First-principles data

formula, space group, system, functional, remark, result, measured
Ba2TiSnO6, Fm-3m, -, LDA, -, atomic volume 12.9 Å³/atom, -
cubic ordered AlAs0.25Sb0.75, P-43m, -, PBEsol, -, bulk modulus 58 GPa, -
hexagonal tungsten arsenide WAs(10-10), P63mc, 5.2 Å thick, LDA, doubtful: it includes the strain energy of another functional's geometry, E_surf 0.88 J m-2, -
PtMnSe2S2, -, ultrathin sheet, HSEsol, -, theoretical band gap 0.60 eV, -
wurtzite gallium nitride(10-10), -, 8.3 Å thick, PBE, doubtful: it includes the strain energy of another functional's geometry, E_surf 1.78 J m-2, -
CoGa2O4, Fd-3m, "neutral Ga vacancy, 28-atom cell", PBEsol, doubtful, net magnetic moment of the simulation cell (spin only) 0.012 μB; largest atomic spin magnetic moment 2.760 μB, -
rutile titanium dioxide, P42/mnm, -, MACE-MPA-0 (machine-learned potential), -, atomic volume 10.7 Å³/atom, volume 10.39 Å³/atom (diffraction)
rhombohedral ordered PbS0.5Se0.5(11-20), R-3m, 8.5 Å thick, PBE, -, ionization energy 4.60 eV, -
hcp scandium, P63/mmc, -, PBEsol, -, lattice parameter a 3.277 Å; c 5.082 Å; crystal density 3.158 g/cm³; ⟨d_NN⟩ 3.168 Å; minimum interatomic distance 3.168 Å, "a = 3.3 Å (hcp, 298 K), density 2.989 g/cm³ (α, 273 K)"
GeTe, Pnma, "(100) surface, 18.0 Å film", PBE, -, ionization energy 4.31 eV, -
cubic intermetallic LiRuIn2(110), Fm-3m, 11.4 Å thick, PBEsol, -, DOS near E_F (about ±0.2 eV) 0.557 states/eV per atom, -
orthorhombic chromium vanadium phosphide CrVP2, Imm2, -, CHGNet 0.3.0 (machine-learned potential), doubtful: it relaxed to a cell whose proportions differ from the given one's by over 8%, atomic volume 12.7 Å³/atom, -
trigonal intermetallic Co3NiAg4Cu8, P3m1, -, EAM (force field), -, VRH shear modulus G 32.45 GPa; E_VRH 89.70 GPa; C11 164.4 GPa; C12 111.7 GPa; C13 90.86 GPa; C33 230.2 GPa, -
rhombohedral Si9C8As, R3m, pair in the far arrangement, PBE, doubtful, pair interaction energy E_int (negative values indicate attraction) -1.067 eV, -
B2NP, P3m1, "neutral N vacancy, 36-atom cell", LDA, -, theoretical HOMO-LUMO energy gap ΔE_HL 0.000 eV, -
HfO2, Pbca, "Zr substituting for Hf, 12.5% Zr", r2SCAN+D3(BJ)-ATM, -, theoretical largest energy gap near the Fermi level 4.463 eV; theoretical HOMO-LUMO energy gap ΔE_HL 4.463 eV, HfO2 (phase not stated): band gap 6.0 eV (gate oxide)
trigonal cobalt nickel silicide Co2NiSi6, P-3m1, -, PET-OMat-S (machine-learned potential), -, heat of formation -0.44 eV atom⁻¹, -
orthorhombic ordered Ge0.5Si0.5O2(110), C2221, 15.2 Å thick, HSE06@PBE, -, theoretical band gap 5.80 eV, -
monoclinic ordered In0.5Ga0.5Sb(010), Cm, 8.6 Å thick, LDA, -, work function 4.57 eV, -
monoclinic Ga2Al4Tl6S3Se9, Cm, -, PBE+D3(BJ), -, mean Ga–neighbor distance (4 nearest neighbors) 2.600 Å; mean Al–neighbor distance (4 nearest neighbors) 2.508 Å, -
trigonal barium strontium titanium oxide BaSr2Ti3O9, P-3m1, "antimony on the titanium site (site 1 of 2), substitution level 1/9", r2SCAN, -, net magnetic moment of the simulation cell (spin only) 0.984 μB; largest atomic spin magnetic moment 0.110 μB, -
VSSe, P63mc, "sheet, 1 layer", PBE+D3(BJ), -, ⟨d_NN⟩ 2.398 Å; vertical distance between the top and bottom atoms 3.099 Å; lattice parameter a 3.223 Å, -
Cu, Fm-3m, "(110) surface, 5.0 Å film", PBEsol, doubtful, DOS near E_F (about ±0.2 eV) 0.377 states/eV per atom, -
rhombohedral alumina (Al2O3), R-3, "(11-20) surface plane, 4.8 Å thick", PBEsol, -, E_surf 1.63 J m-2, Al2O3 (phase not stated): mean surface energy 0.905 J/m² (face)